Computed values

- fcc Ir (Fm3̄m): MEAM (force field) volume 14 Å³ per atom [experiment: volume = 14.15 Å³/atom (diffraction)]
- 4H-SiC, initial space group P63mc: r²SCAN computed smallest direct gap 3.790 eV [experiment: SiC (cubic, F-43m): smallest direct gap = 6.0 eV (300 K)]